Computed values

RuB2 in R-3m; r2SCAN; bulk modulus K 303 GPa [experiment: RuB2 (Pmmn): bulk modulus 281 GPa (X-ray diffraction under pressure)]
TaZrC₂ in R-3m, No. 166; r2SCAN; bulk modulus K 284 GPa
orthorhombic GeS; r2SCAN+rVV10; bulk modulus K 31 GPa [experiment: bulk modulus 40.7 GPa (alpha-SnS type)]
PdZn₂O₄ in P4₁22, No. 91; r2SCAN; bulk modulus K 177 GPa
Ta₂O₅ in Pnma, No. 62; r2SCAN; bulk modulus K 118 GPa
Nb₁₄Cs₅O₂₀ in I4/mmm, No. 139; PBEsol; bulk modulus K 90 GPa
SnRu₃Zr₄La in P4/nmm, No. 129; r2SCAN; bulk modulus K 112 GPa
Mn₉Ge in P4/m, No. 83; r2SCAN; bulk modulus K 79 GPa
PtPd₂B in C222₁, No. 20; r2SCAN; bulk modulus K 202 GPa
Al₄Pd₂Li in R-3m, No. 166; r2SCAN; bulk modulus K 117 GPa
Bi₄Y₂O₈Te in Cmmm, No. 65; r2SCAN+rVV10; bulk modulus K 56 GPa
ordered Na₀.₇₅Li₀.₂₅Mg₀.₅Zn₀.₅F₃ in I4₁/acd, No. 142; r2SCAN; bulk modulus K 50 GPa